PBE0@PBE predicts that rutile MgF2 [P42/mnm] has a calculated maximum gap around the Fermi energy of 10.14 eV and a calculated E_LUMO − E_HOMO of 10.14 eV. Measurements on MgF2 (P42/mnm) find an optical gap of 11.8 eV (single crystal, approximate one-photon absorption edge).
r²SCANh predicts that lead at the indium position in InP (site fraction 1/27) (remark: doubtful) has a calculated maximum gap around the Fermi energy of 0.551 eV and a total spin magnetic moment of the cell of 1 μ_B. In experiments on undoped InP (sphalerite, F-43m), the band gap is 1.3 eV.
HSE06+D3(BJ) predicts that antimony at the germanium position in ordered Ge0.75Si0.25O2 [R-3] (site fraction 1/6) (remark: doubtful: the moment doesn't fit the electron count, so bands are partly filled on this k-mesh) has a calculated maximum gap around the Fermi energy of 1.836 eV, a calculated E_LUMO − E_HOMO of 0.000 eV, a total spin magnetic moment of the cell of 0.750 μ_B and a largest on-site spin moment of 0.268 μ_B.
HSE predicts that a neutral Te vacancy in BeTeO4 [I-4] (30-atom cell) has a calculated maximum gap around the Fermi energy of 3.182 eV, a calculated E_LUMO − E_HOMO of 3.182 eV, a total spin magnetic moment of the cell of 2 μ_B and a largest on-site spin moment of 0.312 μ_B.
HSE predicts that HfWO5 [C2] has a calculated maximum gap around the Fermi energy of 3.731 eV and a calculated E_LUMO − E_HOMO of 3.731 eV.
r²SCAN0 gives Ba2SnTiO6 [Amm2] a calculated maximum gap around the Fermi energy of 4.661 eV and a calculated E_LUMO − E_HOMO of 4.661 eV.
HSEsol gives SiC [P3m1] a calculated maximum gap around the Fermi energy of 2.608 eV and a calculated E_LUMO − E_HOMO of 2.608 eV. Experimentally, SiC (phase not stated) has a band gap of 3.26 eV.
PBEsol+D3(BJ) gives ordered Mg0.5Cd0.5S [P3m1] a calculated maximum gap around the Fermi energy of 1.768 eV and a calculated E_LUMO − E_HOMO of 1.768 eV.
GGA-PBE gives phosphorus at the selenium position in BaMgSe2 [R-3m] (site fraction 1/14) a calculated maximum gap around the Fermi energy of 1.170 eV and a calculated E_LUMO − E_HOMO of 0.000 eV.
GGA-PBEsol predicts that cubic spinel CdIn2O4 has a calculated maximum gap around the Fermi energy of 0.795 eV and a calculated E_LUMO − E_HOMO of 0.795 eV.
HSEsol gives a neutral oxygen monovacancy (site 2 of 2) in ordered Mg0.5Zn0.5O [Pmc21] (32 atoms per supercell) a calculated maximum gap around the Fermi energy of 3.213 eV and a calculated E_LUMO − E_HOMO of 3.213 eV. In experiments on Mg0.5Zn0.5O (alloy, P63mc), the band gap is 4.5 eV (film).
r²SCAN+rVV10 gives silicon at the aluminum position in LaYAl2O6 [R32] (site fraction 1/8) a calculated maximum gap around the Fermi energy of 4.842 eV and a calculated E_LUMO − E_HOMO of 0.000 eV.
PBE0 gives ordered In0.75Ga0.25Te [P3m1] a calculated maximum gap around the Fermi energy of 1.457 eV and a calculated E_LUMO − E_HOMO of 1.457 eV.
HSE predicts that a neutral zinc monovacancy in MgCd2ZnS4 [P3m1] (32 atoms per supercell) has a calculated maximum gap around the Fermi energy of 1.761 eV, a calculated E_LUMO − E_HOMO of 0.635 eV, a total spin magnetic moment of the cell of 1.997 μ_B and a largest on-site spin moment of 0.384 μ_B.
HSE predicts that α-Si3N4 has a calculated maximum gap around the Fermi energy of 6.123 eV and a calculated E_LUMO − E_HOMO of 6.123 eV. Measurements on it find an optical gap of 5.6 eV (powder, diffuse reflectance edge).
PBE0@PBE gives SrCaSTe [R3m] a calculated maximum gap around the Fermi energy of 3.100 eV and a calculated E_LUMO − E_HOMO of 3.100 eV.
r²SCAN+rVV10 predicts that arsenic at the sulfur position (next to 3 Cd and 1 Zn) in Cd3ZnSeS3 [Pmm2] (site fraction 1/12) has a calculated maximum gap around the Fermi energy of 1.255 eV and a calculated E_LUMO − E_HOMO of 0.000 eV.
HSE06@PBE predicts that ordered LiI0.875Br0.125 [I4/mmm] (well-separated dopants) has a calculated maximum gap around the Fermi energy of 5.029 eV and a calculated E_LUMO − E_HOMO of 5.029 eV.
r²SCAN predicts that barium at the rubidium position in Rb2SnF6 [P-3m1] (site fraction 1/6) has a calculated maximum gap around the Fermi energy of 5.766 eV and a calculated E_LUMO − E_HOMO of 0.000 eV.
r²SCAN predicts that a neutral interstitial lithium atom in zinc-blende Si0.5Sn0.5 (32 atoms per supercell) has a calculated maximum gap around the Fermi energy of 0.785 eV and a calculated E_LUMO − E_HOMO of 0.000 eV.
r²SCAN gives alpha-LiGaO2 a calculated maximum gap around the Fermi energy of 5.102 eV and a calculated E_LUMO − E_HOMO of 5.102 eV. When LiGaO2 (Pna21) is measured, the band gap is 5.2 eV.
GGA-PBEsol gives Sr2TiSnO6 [I4/m] a calculated maximum gap around the Fermi energy of 3.045 eV and a calculated E_LUMO − E_HOMO of 3.045 eV.
r²SCAN+D4 predicts that GaAl2InO6 [R3] has a calculated maximum gap around the Fermi energy of 3.957 eV and a calculated E_LUMO − E_HOMO of 3.957 eV.
LDA predicts that a neutral Sc vacancy in ScY2AlN4 [P-42m] (32-atom cell) (remark: doubtful: the moment doesn't fit the electron count, so bands are partly filled on this k-mesh) has a calculated maximum gap around the Fermi energy of 1.129 eV and a calculated E_LUMO − E_HOMO of 0.000 eV.